Computed values

| crystal | symmetry | system | functional | result | measured |
|---|---|---|---|---|---|
| Ti₃Mo₃RhCu | R3, no. 146 | - | HSE12 | volume per atom 14.9 Å³/atom | - |
| SnSb2S2Te2 | R3m | +0.8% uniaxial strain along [1-100] | LDA | E_strained − E_unstrained 0.312 meV per atom; uniaxial stress (tension positive) 0.480 GPa | - |
| NiCu₂Al | P4/mmm, no. 123 | - | PET-OMAD-S (machine-learned potential) | volume per atom 11.5 Å³/atom | - |
| ZrSn₃S₇Se | P3m1, no. 156 | +2.25% shear strain between [11-20] and [1-100] | HSE06+D3(BJ) | lowest q = 0 optical phonon frequency ν_opt (minus sign if imaginary) 22.30 cm⁻¹ | - |
| Ag₂ZnSiO₄ | Pc, no. 7 | -1.5% biaxial strain in the (001) plane | PET-MAD-S 1.6 (machine-learned potential) | volume per atom 12.8 Å³/atom | unstrained Ag2ZnSiO4 (Pc): volume = 12.98 Å³/atom (diffraction) |
| Nb₃Rh | P4/mmm, no. 123 | - | PET-OMAD-S (machine-learned potential) | structural energy difference relative to the Pm3̄n form 66.40 meV per atom | - |
| Zr3Ta2AlC2 | P3m1 | - | SevenNet-0 (machine-learned potential) | bulk modulus 131 GPa | - |
| MoP₂ (molybdenum diphosphide) | C2/m, no. 12 | - | PBEsol | bulk modulus 196 GPa | MoP2 (Cmc21): bulk modulus = 238 GPa (equation-of-state fit to compression data) |